Computed values

Ta2W3Nb intermetallic (space group Cmm2, No. 35) / RPBE (remark: doubtful: it includes the strain energy of another functional's geometry) / heat of formation 0.01 eV atom⁻¹
copper gallium scandium oxide (Cu2GaScO4) (space group P-3m1, No. 164), constrained to the Cu2GaAlO4 lattice / r²SCAN / calculated minimum direct energy gap 2.174 eV
A15 PbV3 / PBEsol (remark: without LO-TO splitting) / highest phonon wavenumber at q = 0 (without LO–TO splitting) 241 cm-1
TaNi2 (space group I4/mmm), at 10 GPa / EAM (force field) (remark: doubtful: it relaxed to a cell whose proportions differ from the given one's by over 8%) / cell volume per atom 11.8 Å³/atom [expt.: TaNi2 (I4/mmm) at ambient pressure: volume = 13.23 Å³/atom (diffraction)]
Ca3SiSe (space group Imma, No. 74), -3% equibiaxial strain in (001), other strain components zero / MACE-MPA-0+D3(BJ) (machine-learned potential) / wavenumber of the lowest-lying optical phonon at the Brillouin zone centre (negative if imaginary) -58.24 cm-1
indium aluminum nitride (In5Al2N7) (space group C2, No. 5), -0.8% biaxial strain parallel to (001) / rev-vdW-DF2 (remark: doubtful) / orientationally averaged effective hole mass (harmonic average) 0.244 m₀
rock-salt strontium monoxide (space group Fm-3m, No. 225), uniaxially strained by +1% along [001] / PBEsol / calculated Eg 3.13 eV [expt.: unstrained SrO (Fm-3m): band gap = 5.7 eV]
iron monosulfide (FeS) (space group I-4m2, No. 119) / PBE / cell volume per atom 16.8 Å³/atom [expt.: FeS (P-62c): volume = 15.11 Å³/atom (diffraction)]
zinc mercury telluride (ZnHgTe2) (space group R3m, No. 160), +2% equibiaxial strain in (0001), other strain components zero / PBE / avg. NN distance rNN 2.754 Å / distance from tellurium to the closest atom in its first coordination shell 2.684 Å / longest Te bond length in the first coordination shell 2.877 Å
rock-salt VC (space group Fm-3m) / PET-MAD-S 1.6 (machine-learned potential) / speed of sound (longitudinal, polycrystalline) 9.032 km/s / vt (polycrystal) 5.437 km/s / ΘD (elastic) 863.9 K
MgGaAlSe4 (space group I-4), at 1 GPa / r²SCAN / calculated minimum direct energy gap 2.984 eV
AgCd2GaS4 (space group Pmn21) / PBEsol / a-axis lattice constant 8.078 Å / unit cell dimension b 6.893 Å / lattice constant c 6.584 Å / D_calc 4.807 g/cm³ / avg. NN distance rNN 2.379 Å [expt.: a = 8.139, b = 6.939, c = 6.601 Å (on the paper's own axes), density = 4.7557 g/cm³ (orthorhombic, X-ray density)]
potassium platinum carbide (K2PtC2) (space group P-3m1, No. 164), uniaxially strained by +1% along [11-20] / r²SCAN (remark: doubtful) / orientationally averaged effective hole mass (harmonic average) 0.475 m₀
mercury zinc selenide (HgZnSe2) (space group C2/m, No. 12) / rev-vdW-DF2 / heat of formation -0.23 eV atom⁻¹
niobium vanadium oxide (NbV3O8) (space group Cmmm, No. 65), under +4.5% shear between [001] and [100] / PET-OMat-S (machine-learned potential) / ΔE vs. the undeformed cell 6.662 meV/atom / shear stress τ 4.399 GPa
CsCl-type RuSi (space group Pm-3m), -3% uniaxial strain along [110] / PET-MAD-S 1.6 (machine-learned potential) (remark: without LO-TO splitting) / highest phonon wavenumber at q = 0 (without LO–TO splitting) 301 cm-1